β-Cu2HgI4 (I-42m) / r²SCAN (remark: without LO-TO splitting) / highest phonon wavenumber at q = 0 (without LO–TO splitting): 136 cm^-1
trigonal Ga3AlPAs3 (No. 156) / PET-OMat-S+D3(BJ) (machine-learned potential) / cell volume per atom: 22 A^3/atom
orthorhombic Sn2Pb2SSe2Te (No. 25) / GGA-PBEsol / enthalpy of formation: -0.4 eV per atom
tetragonal NiTa2O6 (nickel tantalate) (No. 136) / PBEsol+DMFT / long-time d-shell moment in the paramagnet (maximum over sites): 1.858 μB / largest instantaneous d-shell magnetic moment: 1.901 μB
orthorhombic Ni4ZnCuAl2 (No. 65) / GGA-PBEsol / bulk modulus: 180 GPa
SrMgAl (P4/nmm) / r²SCAN / cell volume per atom: 30 A^3/atom
NbWAsP (Imm2) / r²SCAN / cell volume per atom: 16 A^3/atom
tetragonal HgZnPb2Bi4 (No. 82) / DFT-LDA / N(E) within ~0.2 eV of EF: 0.187 states/eV per atom
cubic SrCaZnGa (No. 216) / SevenNet-0 (machine-learned potential) / cell volume per atom: 27 A^3/atom
LiNaAl2S4 (I-4) / r²SCAN / enthalpy of formation: -1.4 eV per atom
cubic BTaO4 (No. 216) / vdW-DF3-opt1 / lowest zone-centre optic mode frequency (negative when imaginary): -50.90 cm^-1
tetragonal SnCd4Se5 (No. 82) / HSE / lowest zone-centre optic mode frequency (negative when imaginary): 41.34 cm^-1
tetragonal YTi5Al4 (No. 123) / PBEsol+DMFT / long-time d-shell moment in the paramagnet (maximum over sites): 0.363 μB / largest instantaneous d-shell magnetic moment: 1.701 μB / quasiparticle mass enhancement 1/Z: 1.302
tetragonal CdHgTe2 (No. 115), (1,1) superlattice / r2SCAN+D3(BJ)+SOC / cell volume per atom: 35 A^3/atom
tetragonal CaAg2InS4 (No. 121) / r2SCAN+D3(BJ) / cell volume per atom: 22 A^3/atom
orthorhombic PbO (lead(II) oxide) (No. 62), -1% (100) biaxial strain / r2SCAN+rVV10 (remark: without LO-TO splitting) / highest phonon wavenumber at q = 0 (without LO–TO splitting): 531 cm^-1
tetragonal TaVPt2Al2 (No. 115) / SCAN / enthalpy of formation: -0.9 eV per atom
Rb2SrMgBi2 (P-4m2) / MS-B86bl / enthalpy of formation: -0.6 eV per atom
tetragonal GaP (gallium phosphide) (No. 136) / GGA-PBEsol / cell volume per atom: 21 A^3/atom [observed: GaP (F-43m): volume 20.24 Å³/atom (diffraction)]
hexagonal Ru3Zn (No. 187), +2% (10-10) biaxial strain / DFT-LDA / N(E) within ~0.2 eV of EF: 0.618 states/eV per atom / Fermi velocity averaged over the Fermi surface: 4.765 10⁵ m/s
Pb2SnSTe2 (P3m1), +1.6% biaxial strain in the (0001) plane / PET-OMat-S (machine-learned potential) (remark: without LO-TO splitting) / highest phonon wavenumber at q = 0 (without LO–TO splitting): 165 cm^-1
BeZn4Se4Te (Cm) / HSE / cell volume per atom: 23 A^3/atom
rhombohedral In3Al2P2Sb3 (No. 160), +1.5% (0001) biaxial strain / SevenNet-0 (machine-learned potential) / cell volume per atom: 30 A^3/atom
rhombohedral Pb3ZnS2Se2 (No. 160) / r²SCAN / electron effective mass m*: 0.27 m_0
ReMoB2 (Amm2), on the lattice of ReCrB2 / SOGGA11 / N(E) within ~0.2 eV of EF: 0.426 states/eV per atom / Fermi velocity averaged over the Fermi surface: 6.389 10⁵ m/s
monoclinic MgScAlHfN4 (No. 10) / PET-OMAD-S (machine-learned potential) / bulk modulus: 216 GPa
cubic Pt7Ag (No. 225) / EAM (force field) / polycrystalline P-wave velocity: 4.204 km/s / transverse elastic wave velocity in the polycrystal: 1.782 km/s / elastic Debye temperature θD: 243.1 K
monoclinic Ba4Au2AsP (No. 10) / PET-MAD-S 1.6+D3(BJ) (machine-learned potential) / lowest zone-centre optic mode frequency (negative when imaginary): 26.72 cm^-1
trigonal CaMg2As2O8 (No. 147) / HSE / computed electronic band gap: 5.6 eV
hexagonal KScTe2 (No. 194) / MACE-MPA-0 (machine-learned potential) / elastic stiffness constant C44: 15.08 GPa / Poisson's ratio from the Hill-averaged bulk and shear moduli: 0.250 / polycrystalline P-wave velocity: 3.492 km/s / transverse elastic wave velocity in the polycrystal: 2.015 km/s / elastic Debye temperature θD: 207.2 K
Ga5N2As2Sb (R3m), +2% biaxial strain in the (0001) plane / BEEF-vdW / cell volume per atom: 21 A^3/atom
monoclinic In3GaTeSeS2 (No. 6) / optB88-vdW / cell volume per atom: 27 A^3/atom